Calculated properties

Formula & Space group & Case & Method & Result & observed \\
\hline
V3CAs & Cmcm, orthorhombic & - & r2SCAN+rVV10 & net moment 0.00 μB per atom & - \\
damiaoite (In2Pt) & - & - & r2SCAN meta-GGA & energy of formation -0.61 eV per atom & - \\
LaPTe & P21/m & - & HSE06 hybrid DFT & volume 28.1 Å³ per atom & - \\
SmAsTe & Pnma, orthorhombic & - & r2SCAN+rVV10 & energy of formation -1.44 eV per atom & - \\
FeZnOCl3 & Pmm2, orthorhombic & element: Fe & PBEsol+U+V (U and V by linear response) & largest moment of an atom by PBEsol+U+V 3.79 μB & - \\
RhBaB & P4/nmm, tetragonal & - & r2SCAN+rVV10 & energy of formation -0.46 eV per atom & - \\
SiNH6I & R3m, rhombohedral & - & r2SCAN+D4 & net moment 0.00 μB per atom & - \\
AlOs2ReV2 & P-3m1, trigonal & - & r2SCAN meta-GGA & volume 13.6 Å³ per atom & - \\
PbTl2O2 & Cmcm, orthorhombic & - & r2SCAN+rVV10 & density 9.65 g/cm³; cohesive energy 3.60 eV/atom & - \\
CoFe3Lu2 & Pmna, orthorhombic & - & r2SCAN meta-GGA & energy of formation -0.16 eV per atom & - \\
Al2MnO5 & C2/c, monoclinic & - & r2SCAN+U & volume 9.0 Å³ per atom & - \\
RuTe2 & Pa-3, cubic & - & DFT (PBEsol) & volume 21.6 Å³ per atom & volume 21.75 Å³/atom (diffraction) \\
Co2SbTe & P-6m2, hexagonal & - & r2SCAN meta-GGA & energy of formation -0.02 eV per atom & - \\
Ni3CoTmB4 & C2, monoclinic & spin-unpolarized & DFT (PBE) & energy of formation -0.47 eV per atom & - \\
LaLi2As2 & P-3m1, trigonal & - & r2SCAN meta-GGA & density 4.32 g/cm³; energy above competing phases 146 meV/atom; cohesive energy 3.61 eV/atom; states at Fermi level 0.76 per eV per atom & - \\
MnMg2As2 & Ibam, orthorhombic & - & r2SCAN meta-GGA & net moment 0.00 μB per atom & - \\